Computed values

PtSiCSn (R3m)
functional: rev-vdW-DF2
remark: without LO-TO splitting
highest zone-center phonon frequency: 754 cm-1

Sr<sub>2</sub>CaO<sub>3</sub> (P-3m1, No. 164), +2.4% biaxial strain in the (0001) plane
functional: DFT (PBE)
remark: without LO-TO splitting
highest zone-center phonon frequency: 433 cm-1

zinc-blende HgSe (F-43m, No. 216), +4.5% biaxial strain in the (001) plane
functional: r2SCAN meta-GGA
remark: without LO-TO splitting
highest zone-center phonon frequency: 115 cm-1
observed: unstrained HgSe (F-43m): highest zone-centre phonon = 133 cm⁻¹ (90 K, Raman scattering)

NaYAsBr (P4/mmm, No. 123), -3% biaxial strain in the (001) plane
functional: optB88-vdW
remark: without LO-TO splitting
highest zone-center phonon frequency: 222 cm-1

BaZn<sub>2</sub>F<sub>6</sub> (P-3m1, No. 164)
functional: PET-MAD-S 1.6+D3(BJ) (machine-learned potential)
remark: without LO-TO splitting
highest zone-center phonon frequency: 567 cm-1

TiSi (Cmmm, No. 65), +4.5% biaxial strain in the (010) plane
functional: PET-OMat-S (machine-learned potential)
remark: without LO-TO splitting
highest zone-center phonon frequency: 326 cm-1

ordered Cd<sub>0.25</sub>Zn<sub>0.75</sub>S<sub>0.25</sub>Te<sub>0.75</sub> (Pm, No. 6)
functional: Stillinger-Weber (force field)
remark: without LO-TO splitting
highest zone-center phonon frequency: 414 cm-1

Ti2TaCo6Pt3 (Pmm2)
functional: PET-OMat-S (machine-learned potential)
remark: without LO-TO splitting
highest zone-center phonon frequency: 281 cm-1

cubic MoC, on the lattice of NbC
functional: r2SCAN meta-GGA
remark: without LO-TO splitting
highest zone-center phonon frequency: 227 cm-1

SnGe (C2/m)
functional: DFT-LDA
remark: without LO-TO splitting
highest zone-center phonon frequency: 168 cm-1

Co<sub>2</sub>OS (P-6m2, No. 187)
functional: DFT (PBEsol)
remark: without LO-TO splitting
highest zone-center phonon frequency: 430 cm-1

LiNbO<sub>3</sub> (Amm2, No. 38)
functional: DFT (PBEsol)
remark: without LO-TO splitting
highest zone-center phonon frequency: 710 cm-1
observed: LiNbO3 (R-3): highest zone-centre phonon = 738 cm⁻¹ (powder, Raman scattering)